Zn3TeSe2 (I-4m2, no. 119), light: lamp, lifetime: 1, gap: HSE06, bands: semilocal, shift: -0.15 | AMSET (on r2SCAN's bands) (remark: with an input set by hand) | μe in the photovoltaic cell: 531.3 cm²/(V s) | hole mobility in the cell: 85.2 cm²/(V s)
Ca2La2O5 (P2_1/c, no. 14) | r²SCAN | magnetic moment: 0.0 Bohr magnetons per atom
Sc2ZrO4F2 (Pbca, no. 61) | r2SCAN+rVV10 | crystallographic density Dx: 4.71 g cm⁻³ | energy above the convex hull of competing phases: 45 meV per atom | cohesive energy (E_coh): 7.04 eV atom⁻¹
CaF2 (I4/mmm, no. 139) | r²SCAN | volume: 12 A^3/atom; vs expt.: CaF2 (Fm-3m): volume 13.58 Å³/atom (diffraction)